Simulation summary

According to HSE12s, cubic Rh7Li (Fm-3m, #225) (remark: without LO-TO splitting) has a highest zone-center phonon frequency of 406 cm-1. According to PET-OMat-S (machine-learned potential), tetragonal Mn2Fe3Pd2Ni3 (P4/mmm, #123) (remark: without LO-TO splitting) has a highest zone-center phonon frequency of 263 cm-1. At the DFT (r2SCAN) level, monoclinic Na5NpO6 (C2/m, #12) (+1.5% biaxial strain in the (100) plane) (remark: without LO-TO splitting) shows a highest zone-center phonon frequency of 680 cm-1. At the DFT-PBEsol level, hexagonal Ag2Pb3 (P63/mmc, #194) (remark: without LO-TO splitting) shows a highest zone-center phonon frequency of 132 cm-1. According to DFT-PBEsol, tetragonal V3Rh2Pt (P4/mmm, #123) (remark: without LO-TO splitting) has a highest zone-center phonon frequency of 290 cm-1. At the DFT-PBEsol level, tetragonal InGa2AlSb4 (P-42m, #111) (remark: without LO-TO splitting) shows a highest zone-center phonon frequency of 308 cm-1. According to DFT-PBEsol, Si3Bi4 (P-43m) (remark: without LO-TO splitting) has a highest zone-center phonon frequency of 325 cm-1. At the PET-OMat-S (machine-learned potential) level, tetragonal CrNi7 (P4/mmm, #123) (remark: without LO-TO splitting) shows a highest zone-center phonon frequency of 283 cm-1. At the DFT (LDA) level, cubic TaPt (Pm-3m, #221) (remark: without LO-TO splitting) shows a highest zone-center phonon frequency of 39 cm-1. At the PET-OMAD-S+D3(BJ) (machine-learned potential) level, orthorhombic BeMg2Te3 (Cmc21, #36) (remark: without LO-TO splitting) shows a highest zone-center phonon frequency of 472 cm-1. According to MACE-MPA-0 (machine-learned potential), orthorhombic CeRu2BP (Cmcm, #63) (remark: without LO-TO splitting) has a highest zone-center phonon frequency of 774 cm-1. According to SevenNet-l3i5 (machine-learned potential), tetragonal Hf8Mo (I4/mmm, #139) (remark: without LO-TO splitting) has a highest zone-center phonon frequency of 141 cm-1. At the Stillinger-Weber (force field) level, trigonal Hg4Zn4Se7Te (P3m1, #156) (remark: without LO-TO splitting) shows a highest zone-center phonon frequency of 321 cm-1. According to HSE06+D3, tetragonal CS2 (P42/mnm, #136) (remark: without LO-TO splitting) has a highest zone-center phonon frequency of 1552 cm-1. Measurements on CS2 (Cmce) find a highest zone-centre phonon of 1530 cm⁻¹ (ATR infrared). At the PET-MAD-S 1.6 (machine-learned potential) level, trigonal SnZn7S7Se (P3m1, #156) (remark: without LO-TO splitting) shows a highest zone-center phonon frequency of 323 cm-1. According to MACE-MPA-0 (machine-learned potential), In2SnAs (P63/mmc) (remark: without LO-TO splitting) has a highest zone-center phonon frequency of 128 cm-1. According to MACE-MPA-0 (machine-learned potential), orthorhombic Nb2In (Cmcm, #63) (remark: without LO-TO splitting) has a highest zone-center phonon frequency of 189 cm-1. At the PBEsol+D3(BJ) level, rhombohedral CS14 (R-3m, #166) (at 6 GPa) (remark: without LO-TO splitting) shows a highest zone-center phonon frequency of 1520 cm-1. At the PET-OMAD-S (machine-learned potential) level, tetragonal B2In3N4P (I-4m2, #119) (remark: without LO-TO splitting) shows a highest zone-center phonon frequency of 802 cm-1. According to Stillinger-Weber (force field), rhombohedral Hg4ZnSeTe4 (R3m, #160) (remark: without LO-TO splitting) has a highest zone-center phonon frequency of 264 cm-1. According to PET-MAD-S 1.6+D3(BJ) (machine-learned potential), hexagonal LiIBr2 (P63/mmc, #194) (remark: without LO-TO splitting) has a highest zone-center phonon frequency of 257 cm-1. According to MACE-MPA-0 (machine-learned potential), monoclinic Sr3Mg2Bi4 (C2/m, #12) (remark: without LO-TO splitting) has a highest zone-center phonon frequency of 215 cm-1. At the SevenNet-0 (machine-learned potential) level, monoclinic KTi2NbO6 (C2/m, #12) (remark: without LO-TO splitting) shows a highest zone-center phonon frequency of 645 cm-1. At the MACE-MPA-0 (machine-learned potential) level, tetragonal Hf5Mn4Co (P4/mmm, #123) (remark: without LO-TO splitting) shows a highest zone-center phonon frequency of 217 cm-1.